Simulation summary

Formula; Space group; Theory; Remark; Energy of formation [eV/atom]; experiment
ordered Hg0.4Zn0.6Se0.2Te0.8; Imm2, orthorhombic; DFT (LDA); -; -0.3; -
HgZnGaAs2; P2/m, monoclinic; DFT-PBE; -; 0.1; -
wurtzite InAs; -; DFT (LDA); -; -0.2; InAs (F-43m): formation enthalpy = -0.304 eV/atom (298 K)
ordered InTe0.5Se0.25S0.25; P3m1, trigonal; PBE+D3; doubtful: it includes the strain energy of another functional's geometry; -0.4; -
HfPd5; F-43m, cubic; PET-OMat-S (machine-learned potential); -; -0.4; -
HfS2; P63mc, hexagonal; LAK; doubtful: it includes the strain energy of another functional's geometry; -1.8; -
LaScY2O6; R3, rhombohedral; DFT-PBE; -; -3.5; -
Eu2Mn12Co5; R-3m, rhombohedral; PBE+U; -; 0.2; -
TlScTi2S6; Pmm2; DFT-PBEsol; -; -1.2; -
HfTa5C6; P-3m1; PET-OMAD-S (machine-learned potential); -; -0.8; -
Li4GeSiTe6; Cm; PET-OMat-S (machine-learned potential); -; -0.5; -
Ge4S2SeTe; Pm; PET-OMat-S (machine-learned potential); doubtful: it includes the strain energy of another functional's geometry; -0.2; -
W4MoCAs4; P3m1, trigonal; PET-OMat-S (machine-learned potential); -; 0.1; -
LaGa2; P6/mmm, hexagonal; PET-OMat-S (machine-learned potential); -; -0.7; formation enthalpy = -207 kJ/mol (298.15 K, liquid gallium solution calorimetry)
MgAu; R-3m, rhombohedral; r2SCAN+rVV10; doubtful: it includes the strain energy of another functional's geometry; -0.3; -
Mn2ZnAl; P4/mmm, tetragonal; SevenNet-l3i5 (machine-learned potential); doubtful: it relaxed to a cell whose proportions differ from the given one's by over 8%; -0.2; -
Ta4N5; I4/m, tetragonal; DFT-PBEsol; -; -1.3; -
NaGaSe2; I4/mcm, tetragonal; DFT (LDA); -; -0.8; -
Pb3Ti2SnO9; Cm; revPBE; doubtful: it includes the strain energy of another functional's geometry; -1.8; -
EuRhAs2; Pnma, orthorhombic; PBE+U; -; -0.8; -
Sr5Mo5Si6; Cm; DFT (r2SCAN); doubtful: it includes the strain energy of another functional's geometry; 0.0; -
Ag3CuBr4; R-3m, rhombohedral; DFT (r2SCAN); doubtful: it includes the strain energy of another functional's geometry; -0.5; -
AuCu3O2; R-3m, rhombohedral; PBE+D3(BJ); doubtful: it includes the strain energy of another functional's geometry; -0.2; -
AgScV2O6; P4/mmm; DFT-PBE; doubtful: it includes the strain energy of another functional's geometry; -2.2; -
Ba2WTeO8; I-4, tetragonal; DFT-PBEsol; -; -2.2; -
BaPbTi2O6; I4mm, tetragonal; DFT-PBEsol; -; -2.8; -
YScN2; P4/mmm, tetragonal; PW91; -; -1.8; -
Nb4N; Pm-3m, cubic; BLYP; -; -0.3; -
Pb2ZrTiO6; P4/mmm; DFT-PBEsol; -; -2.4; -
ordered LuGa0.5Al0.5O3; R3, rhombohedral; rSCAN; doubtful: it includes the strain energy of another functional's geometry; -3.2; -
ordered W0.75Mo0.25Se2; Cmcm, orthorhombic; LAK; doubtful: it includes the strain energy of another functional's geometry; -0.5; -
TaTiSiGe; Pm, monoclinic; SevenNet-0 (machine-learned potential); -; -0.6; -